Computed values

* Fe [Fm-3m], neutral Fe interstitial, 27-atom cell: PBEsol (remark: doubtful) largest single-site spin moment (m_max) 1.812 Bohr magnetons
* InGaZnO₄ [R3m, No. 160], substitutional Cd on the Ga site, sublattice concentration 1/4: PET-OMat-S (machine-learned potential) ΔE_sub 3.54 eV
* rock-salt MgS [Fm-3m], As substituting for S, 1 in 27: HSE06 net magnetic moment of the simulation cell (spin only) 1 Bohr magnetons, largest single-site spin moment (m_max) 0.309 Bohr magnetons
* body-centered cubic Li: PET-OMAD-S (machine-learned potential) G_VRH 3.24 GPa, Hill-averaged Young's modulus 9.00 GPa, c11 13.54 GPa, c12 13.12 GPa, c44 9.83 GPa, VRH Poisson's ratio 0.387 [observed: shear modulus 4.24 GPa, Young's modulus 11.47 GPa (bcc, 83 K), C11 13.5 GPa (cubic, single crystal, 298 K, adiabatic), C12 11.44 GPa (bcc, single crystal, 298 K), C44 9.6 GPa (single crystal), Poisson's ratio 0.36 (bcc)]
* Ba₂ZrPbO₆ [I4/m, No. 87], substitutional N on the O site (4-fold site), dopant: N, 16.7%: mBJ net magnetic moment of the simulation cell (spin only) 1 Bohr magnetons, largest single-site spin moment (m_max) 0.587 Bohr magnetons
* Sb₂SeTe₂ [R3m, No. 160], two-dimensional structure, 1-layer slab: PBE+D3(BJ)+SOC calculated minimum vertical band gap 0.674 eV [observed: bulk Sb2SeTe2 (alloy, R-3m): band gap 0.38 eV (4.2 K, infrared transmission)]
* Mo₂S₃Se [P-1, No. 2]: GFN1-xTB (tight binding) (remark: doubtful: it relaxed to a cell whose proportions differ from the given one's by over 8%) calculated max. energy gap near EF 1.058 eV, calculated electronic gap between occupied and empty levels 1.058 eV [observed: Mo2S3Se (alloy, P63/mmc): optical gap 1.79 eV (1 layer, photoluminescence)]
* Sr₃CrN₃ [P6₃/m, No. 176], (0001) surface plane, slab thickness = 5.3 Å: MACE-MPA-0 (machine-learned potential) surface energy σ 0.47 J/m^2
* eta-Ta₂N₃: PBEsol calculated electronic band gap 0.00 eV
* Ti₂CN [P4/mmm, No. 123], (110) surface plane, slab thickness = 4.3 Å: LDA density of electronic states g(E) within roughly 0.2 eV on either side of the Fermi level 0.374 states/eV per atom
* eta2-AlCu, (010) surface plane, slab thickness = 6.0 Å: LDA calculated electronic band gap 0.00 eV [observed: bulk AlCu (C2/m): band gap 0 eV (metallic, no gap)]
* L12 MnNi₃ [Pm-3m, No. 221], (111) surface plane, slab thickness = 4.1 Å: PBE calculated electronic band gap 0.00 eV [observed: bulk MnNi3 (ordered fcc, Pm-3m): band gap 0 eV (metallic, no gap)]
* In4P3As [P1], Pb substituting for In (site 1 of 4), 1 in 16: HSE06 (remark: doubtful) net magnetic moment of the simulation cell (spin only) 0.000 Bohr magnetons, largest single-site spin moment (m_max) 0.000 Bohr magnetons
* Pt₂GeSi [Pmc2₁, No. 26]: PET-OMAD-S (machine-learned potential) G_VRH 54.78 GPa, Hill-averaged Young's modulus 148.6 GPa
* HfZr₂CN₂ [Immm, No. 71]: SevenNet-l3i5 (machine-learned potential) heat of formation -1.51 eV per atom
* Cu2ZnSnS4 [I-42m], neutral Sn vacancy, 32-atom cell, from the pure elements: PBEsol E_form 3.51 eV
* MgPtO₂ [R-3m, No. 166], substitutional Li on the Pt site, sublattice concentration 1/7: PBE a-axis lattice constant 3.045 Å, lattice constant c 18.04 Å, mean dopant–neighbour distance over the 2 closest atoms 1.819 Å, per-atom volume change ΔV/V0 3.335 %
* In₃PAsSb [P3m1, No. 156], (11-20) surface plane, slab thickness = 6.5 Å: PBEsol calculated minimum vertical band gap 0.562 eV
* CdNiSe₂ [R3m, No. 160]: PBEsol (remark: doubtful: it includes the strain energy of another functional's geometry) heat of formation -0.21 eV per atom
* AlTaO4 [C2/m], (001) surface, 12.4 Å film: PBE EA 3.01 eV
* α-PbF₂, (010) surface plane, slab thickness = 5.8 Å: HSE06@PBE ionization energy 7.12 eV
* SnSi₅C₆ [P3m1, No. 156], neutral C vacancy (site 2 of 6), 48 atoms/cell: HSE06 calculated max. energy gap near EF 0.584 eV, calculated electronic gap between occupied and empty levels 0.584 eV
* InGaAl2N4 [P-42m], neutral In vacancy, 32-atom cell: PBEsol calculated max. energy gap near EF 1.190 eV, calculated electronic gap between occupied and empty levels 0.458 eV
* tetragonal ZrOS: PBE V/N 13.9 Å³ per atom [observed: ZrOS (P213): volume 15.40 Å³/atom (diffraction)]